crystal & space group & case & method & remark & result & expt. \\
\hline
SiGe & Pmma & - & GFN1-xTB (tight binding) & without LO-TO splitting & highest Γ-point phonon frequency 433 cm^-1 & Si0.5Ge0.5 (diamond-type random alloy, Fd-3m): highest zone-centre phonon 490 cm⁻¹ (film, 300 K, Raman scattering) \\
AlAs2Ga2P & #156 & -2.4% uniaxial strain along [0001] & DFT (PBE) & - & average volume per atom 22.3 Å³/atom & - \\
tin carbide (Sn3C2) & #160 & - & DFT (LDA) & - & density of electronic states g(E) within roughly 0.2 eV on either side of the Fermi level 0.206 states/eV per atom & - \\
B2 AlFe & - & +1.6% biaxial strain in the (001) plane & PET-OMat-S (machine-learned potential) & - & lowest optical-branch frequency at the BZ center (negative for an imaginary mode) 329.6 cm^-1 & - \\
C2HfO8Zr & #119 & - & SevenNet-0 (machine-learned potential) & - & heat of formation -2.31 eV per atom & - \\
GeO3Zn ilmenite & - & - & PET-OMAD-S (machine-learned potential) & - & average volume per atom 9.9 Å³/atom & - \\
hafnium niobium titanium oxide (HfNbTi2O8) & #89 & -2.4% biaxial strain in the (100) plane, other dimensions held & DFT (PBEsol) & doubtful: the cells may differ in a second way, such as a distortion that only some of them made, so their differences needn't come from the stated change & mean nearest-neighbour distance 1.904 Å; min. Nb–1NN distance 2.038 Å; longest center-to-vertex distance in the Nb coordination polyhedron 2.165 Å & - \\
rhenium antimonide (ReSb4) & #2 & +1% biaxial strain in the (100) plane & DFT (PBEsol) & - & average volume per atom 26.4 Å³/atom & - \\
Ta-Al compound Ta3Al5 & #47 & +1% biaxial strain in the (001) plane & DFT (PBEsol) & - & density of electronic states g(E) within roughly 0.2 eV on either side of the Fermi level 0.534 states/eV per atom & - \\
iron aluminum oxide (FeAlO3) & #148 & - & DFT (r2SCAN) & - & largest single-site spin moment (m_max) 4.130 μ_B & - \\
cobalt silicide (CoSi) & #216 & - & TPSS & doubtful: it includes the strain energy of another functional's geometry & structural energy difference relative to the P213 form 1143 meV/atom & - \\
Heusler Cu2InLa & - & - & DFT (PBEsol) & - & density of electronic states g(E) within roughly 0.2 eV on either side of the Fermi level 0.393 states/eV per atom; average Fermi velocity 5.408 10⁵ m/s & - \\